Calculated properties

Formula; Space group; System; Theory; Remark; Result; measured
orthorhombic HfSiO₄; Cmmm; -; DFT-PBE; -; lowest optical phonon at the zone centre (negative if imaginary) 140.1 cm⁻¹; -
Sn3Si5; Cmm2; -1% uniaxial strain along [100]; DFT-PBEsol; -; volume 25 Å³ per atom; -
B3 HfN; -; -; DFT-PBEsol; -; formation energy -1.6 eV per atom; HfN (Fm-3m): formation enthalpy -374 kJ/mol, or -1.94 eV/atom (298 K)
tetragonal LaFeO₂S; P4/mmm; -; DFT-PBE; -; magnetic moment 0.7 μB per atom; -
IrPdNi2Si4; Pm; -; SevenNet-l3i5 (machine-learned potential); -; "shear modulus (Hill average) 46.62 GPa; Young's modulus (Hill average) 128.0 GPa"; -
trigonal ordered In₀.₅Sc₀.₅N; P3m1; uniaxially strained by -2% along [1-100]; MACE-MPA-0+D3(BJ) (machine-learned potential); -; volume 15 Å³ per atom; -
NbW2Ge3Si3; I4mm; -; PET-OMat-S (machine-learned potential); -; formation energy -0.2 eV per atom; -
LuF3; P-3m1; +2.4% biaxial strain in the (0001) plane, other dimensions held; PET-MAD-S 1.6 (machine-learned potential); -; "energy relative to the unstrained cell 10.01 meV/atom; mean in-plane stress, positive in tension 4.589 GPa"; -
NbWTe₄; -; 2D sheet, biaxially strained in plane by +3%; DFT (LDA); -; work function 5.3 eV; -
monoclinic RuNiGe₂; P2₁; under 12 GPa; DFT-PBE; -; theoretical band gap 0.0 eV; -
cubic Nb₃Ni₃C; Fd-3m; -; DFT-PBE; -; largest spin moment on one atom 0.000 μB; -
CuO; -; sheet, on the lattice of SnO; DFT-PBE; -; density of states within about 0.4 eV of the Fermi level 0.461 states/eV per atom; -
orthorhombic ZrSiO₄; Pmc2₁; -; SevenNet-0 (machine-learned potential); -; volume 18 Å³ per atom; ZrSiO4 (I41/amd): volume 10.97 Å³/atom (diffraction)
KBiHf2O6; Pmm2; +1.5% uniaxial strain along [100]; DFT-PBEsol; -; "lattice constant a 4.129 Å; lattice constant b 8.226 Å; lattice constant c 4.124 Å; density 8.311 g/cm³; mean distance to the nearest neighbour 2.141 Å; shortest distance from O to its first shell of neighbours 1.989 Å"; -
Sc3GaAlN5; I4mm; -; DFT-PBEsol; without LO-TO splitting; highest zone-center phonon 754 cm⁻¹; -
TiZn3; Pm-3m; on the lattice of VZn3; MACE-MPA-0 (machine-learned potential); -; "shear modulus (Hill average) 70.65 GPa; Young's modulus (Hill average) 184.6 GPa; elastic constant C11 207.6 GPa; elastic constant C12 134.3 GPa; elastic constant C44 109.4 GPa; Poisson's ratio (Hill average) 0.306"; -